Calculated properties

Formula & Space group & Case & Functional & Remark & Theoretical energy gap [eV] & measured \\
\hline
Cu2O5S2Sc2Sr3 & I4/mmm, no. 139 & using the r²SCAN-relaxed structure & PBE0 & - & 3.8 & band gap = 3.14 eV (undoped) \\
Ba2HgS5 & Pnma, no. 62 & cell and ions relaxed in r2SCAN+rVV10 & HSE06 & - & 2.7 & - \\
rubidium calcium fluoride & Pm-3m, no. 221 & - & HSE06+D3 & - & 8.8 & band gap = 10.9 eV \\
diamond-cubic Ge & Fd-3m & - & SCAN & - & 0.1 & - \\
hexagonal lanthanum oxysulfide & - & - & HSE06 & - & 4.1 & - \\
Ga2S5Sn2 & Pna2_1, no. 33 & using the r²SCAN-relaxed structure & r²SCAN0 & - & 3.2 & Ga2S5Sn2 (orthorhombic): band gap = 2.02 eV \\
BrFeO5Te2 & P2_1/c, no. 14 & - & HSE06+D3 & D3 may have made this false & 2.9 & - \\
Li3N & P6/mmm & - & r²SCAN & - & 1.5 & band gap = 2.2 eV (300 K) \\
P-phase sodium niobium oxide & - & - & HSE06+D3 & - & 4.0 & band gap = 3.48 eV \\
1T-germanium diiodide & - & - & LDA & - & 1.7 & band gap = 2.59 eV (optical measurement) \\
barium orthovanadate & R-3m, no. 166 & using the r²SCAN-relaxed structure & HSE06 with spin-orbit coupling & - & 5.4 & band gap = 3.57 eV (powder, UV-vis diffuse reflectance) \\
beta-cadmium tellurite & - & using the r²SCAN-relaxed structure & r²SCAN0 & - & 4.8 & CdTeO3 (phase not stated): band gap = 3.9 eV (direct) \\
FeO4Sb2 & P4_2/mbc, no. 135 & - & HSE06 & - & 2.0 & - \\
gamma-copper iodide & - & - & HSE06 & - & 2.6 & band gap = 3.1 eV (zincblende) \\
rhombohedral SbI3 & R-3 & on the r2SCAN+rVV10 structure & QSGW with the vertex & - & 3.1 & band gap = 2.2 eV \\
pyrite-type nickel disulfide & - & using the r²SCAN-relaxed structure & PBEsol with its own U and V & - & 1.6 & band gap = 0.3 eV (cubic pyrite, 300 K, optical studies) \\